Task: estimate the GGA-PBEsol result for monoclinic La4Ga2Sn3Ge3 (space group C2) (remark: without LO-TO splitting).
Answer: maximum zone-center phonon frequency (no LO-TO splitting) 238 1/cm

Task: estimate the GGA-PBEsol result for tetragonal WMoSn (space group I4/mmm) (biaxial ε∥ = -0.5%, (001) plane) (remark: without LO-TO splitting).
Answer: maximum zone-center phonon frequency (no LO-TO splitting) 253 1/cm

Task: estimate the HSE result for cubic Mn2CoGe (space group F-43m) (remark: doubtful: the run may have ended in a false, metastable or unconverged electronic or spin state; without LO-TO splitting).
Answer: maximum zone-center phonon frequency (no LO-TO splitting) 268 1/cm

Task: estimate the r²SCAN result for In7P2Sb5 (space group R3m) (remark: without LO-TO splitting).
Answer: maximum zone-center phonon frequency (no LO-TO splitting) 303 1/cm

Task: estimate the PET-OMat-S+D3(BJ) (machine-learned potential) result for monoclinic In4Se5S (space group Cm) (remark: without LO-TO splitting).
Answer: maximum zone-center phonon frequency (no LO-TO splitting) 279 1/cm

Task: estimate the GGA-PBEsol result for orthorhombic InGa5NPSb4 (space group Pmm2) (remark: without LO-TO splitting).
Answer: maximum zone-center phonon frequency (no LO-TO splitting) 568 1/cm

Q: What does optPBE-vdW give for cubic calcium metasilicate perovskite (space group Pm-3m) (biaxial ε∥ = +4.5%, (110) plane) (remark: without LO-TO splitting)?
A: The maximum zone-center phonon frequency (no LO-TO splitting) is 662 1/cm.

Task: estimate the PET-MAD-S 1.6 (machine-learned potential) result for rhombohedral Ga2Al3P2Bi3 (space group R3m) (remark: without LO-TO splitting).
Answer: maximum zone-center phonon frequency (no LO-TO splitting) 368 1/cm

Q: What does r²SCAN give for tetragonal In2SnTe (space group I-42d) (remark: without LO-TO splitting)?
A: The maximum zone-center phonon frequency (no LO-TO splitting) is 196 1/cm.

Task: estimate the r2SCAN+rVV10 result for trigonal TiReSSe3 (space group P3m1) (remark: without LO-TO splitting).
Answer: maximum zone-center phonon frequency (no LO-TO splitting) 329 1/cm

Task: estimate the SevenNet-0 (machine-learned potential) result for Ba4As2HBr (space group R-3m) (remark: doubtful: it relaxed to a cell whose proportions differ from the given one's by over 8%; without LO-TO splitting).
Answer: maximum zone-center phonon frequency (no LO-TO splitting) 631 1/cm

Task: estimate the r²SCAN result for orthorhombic indium tantalate (InTaO4) (space group Cmmm) (ε_[100] = +2%, uniaxial) (remark: without LO-TO splitting).
Answer: maximum zone-center phonon frequency (no LO-TO splitting) 787 1/cm
In experiments on unstrained InTaO4 (P2/c), the highest zone-centre phonon is 829 cm⁻¹ (powder, Raman scattering).